According to DD-PBE0, HfAl2F8 (C2/m) (+1% biaxial strain in the (010) plane) has a computed band-gap energy of 5.81 eV.
According to HSE06, Pb₃Zn₃S₂Se₄ (Cm) has a computed band-gap energy of 1.63 eV.
According to PBEsol, GaSb (P2/m) has a computed band-gap energy of 0.00 eV. Experimentally, GaSb (phase not stated) has a band gap of 0.68 eV (300 K, thermal band gap).
At the r2SCAN level, NbCuAl (Imma) shows a computed band-gap energy of 0.00 eV.
According to LDA, Ti₄N₅ (I4/m) ([110], [001] shear strain component = +1.8%) has a computed band-gap energy of 0.00 eV.
At the r2SCAN level, SiN₂ (Pa3̄) shows a computed band-gap energy of 5.76 eV.
According to r2SCAN, CuFeBi (P4/nmm) (ε = +1.6% along [001], all other strain components zero) has a computed band-gap energy of 0.00 eV.
At the WC level, Ba3Ga2O6 (I4/mmm) shows a computed band-gap energy of 0.76 eV.
According to r2SCAN, NbWCu₂Al₄ (C222) (C222-type ordering) has a computed band-gap energy of 0.00 eV.
At the LDA level, ScHSSe (Cmc2₁) (biaxial ε∥ = +1%, (010) plane) shows a computed band-gap energy of 0.87 eV.
According to HSE06, Cu₃NiTe₄ (P4̄3m) has a computed band-gap energy of 0.00 eV.
According to rSCAN, TaSe₂ (P2₁/c) has a computed band-gap energy of 0.00 eV. Measurements on TaSe2 (phase not stated) find a band gap of 0 eV (a metal, no gap).
At the EV93 level, La4Ti3O12 (R-3) (-3% biaxial strain in the (11-20) plane) shows a computed band-gap energy of 2.92 eV. In the lab, unstrained La4Ti3O12 (R-3) shows a band gap of 3.95 eV (powder, diffuse reflectance onset).
At the HSE06 level, Ti₂S₃ (R3̄c) shows a computed band-gap energy of 0.00 eV.
According to SCAN, Zr₂IrRu₃ (R3̄m) (biaxial ε∥ = +1.5%, (0001) plane) has a computed band-gap energy of 0.00 eV.
At the PBEsol level, Ti4N3 (I4/mmm) (at 2.5 GPa) shows a computed band-gap energy of 0.00 eV.
According to LDA, NaBaVF₆ (P312) (biaxial ε∥ = -1%, (0001) plane) has a computed band-gap energy of 0.00 eV.
According to r2SCAN, CaTiN₂ (I4̄2d) has a computed band-gap energy of 3.03 eV.
According to HSEsol, AgMg₅ (I4/mcm) (lattice parameters set to AgIn₅ values) has a computed band-gap energy of 0.00 eV.
At the r²SCAN+SOC level, HfTi₄N₅ (I4/mmm) (+2.25% uniaxial deformation along [110]) shows a computed band-gap energy of 0.00 eV.
At the r²SCAN+D3(BJ)-ATM level, Mg2Sc6O (Fm-3m) (-3.6% biaxial strain in the (001) plane) shows a computed band-gap energy of 0.00 eV.
According to GW (G₀W₀@PBE), Al3NiPt (P3m1) has a computed band-gap energy of 0.00 eV.
At the B1WC level, C7H6FN3O4S2 (P1) (+2.4% biaxial strain in the (001) plane, other dimensions held) shows a computed band-gap energy of 4.69 eV.
At the MS2 level, a 2D sheet of NbS₂ (+2% in-plane uniaxial strain perpendicular to the shortest lattice vector, other dimensions fixed) shows a computed band-gap energy of 0.00 eV.